Computed values

VNiP (F-43m), +1.2% shear strain between [001] and [110]
functional: DFT (LDA)
net magnetic moment: 0.58 μB per atom

M'-YTaO4
functional: hybrid DFT (HSE06)
calculated band gap: 5.60 eV
lab value: optical gap 5.1 eV (at an unstated temperature, from absorption and luminescence, on a powder)

In3P2As (Cm)
functional: GFN1-xTB (tight binding)
remark: without LO-TO splitting
highest zone-center phonon frequency: 341 cm⁻¹

Zr3GeO8 (I-42m), -1.6% biaxial strain in the (001) plane
functional: rigid-ion Morse (force field)
volume: 10.8 Å³ per atom
lab value: unstrained Zr3GeO8 (I-42m): volume 10.91 Å³/atom (diffraction)

GeSi7 (Amm2)
functional: DFT-PBE
mean electron effective mass: 0.31 electron masses

Cr2OSCl2 (Pmm2)
functional: HSEsol
calculated band gap: 2.32 eV

CuFeNbO4 (P4_322)
functional: PBE+U
net magnetic moment: 0.29 μB per atom

TiSiO4 (Cmmm), +0.5% biaxial strain in the (010) plane
functional: DFT-PBE
mean electron effective mass: 0.82 electron masses

TiTaNb5N7 (I4mm), +2.4% shear strain between [001] and [100]
functional: DFT-PBE
mean distance to the nearest neighbour: 2.167 Å
shortest distance from Ti to its first shell of neighbours: 2.067 Å
longest distance from Ti to its first shell of neighbours: 2.186 Å

HgTe (F-43m), +2.4% uniaxial strain along [001]
functional: MACE-MPA-0+D3(BJ) (machine-learned potential)
lowest optical phonon at the zone centre (negative if imaginary): 103.7 cm⁻¹

Sn2Te3S (R-3m)
functional: DFT (r2SCAN)
density: 5.717 g/cm³
mean distance to the nearest neighbour: 2.821 Å
lattice constant a: 7.963 Å
lattice constant c: 20.70 Å
mean distance from the Te site to its 3 nearest neighbours: 2.949 Å

ScGe2InTe5 (P3m1)
functional: DFT (LDA)
remark: doubtful
density of states within about 0.2 eV of the Fermi level: 0.170 states/eV per atom

MoSi2-type Hf2Cu (I4/mmm), +2.4% uniaxial strain along [001]
functional: DFT-PBEsol
mean transverse strain: -0.816 %

Pb2ZrRuO6 (C2/m)
functional: DFT-PBE
mean distance from the Pb site to its 12 nearest neighbours: 2.886 Å

Al4Sb3P (P-43m), -3% biaxial strain in the (001) plane
functional: DFT-PBEsol
density: 4.024 g/cm³
mean distance to the nearest neighbour: 2.492 Å
shortest distance from Al to its first shell of neighbours: 2.413 Å
longest distance from Al to its first shell of neighbours: 2.626 Å
strain normal to the (001) plane: 2.943 %

L10 NiFe (P4/mmm), -0.5% biaxial strain in the (001) plane
functional: DFT (r2SCAN)
volume: 11.1 Å³ per atom
lab value: unstrained NiFe (P4/mmm): volume 11.49 Å³/atom (diffraction)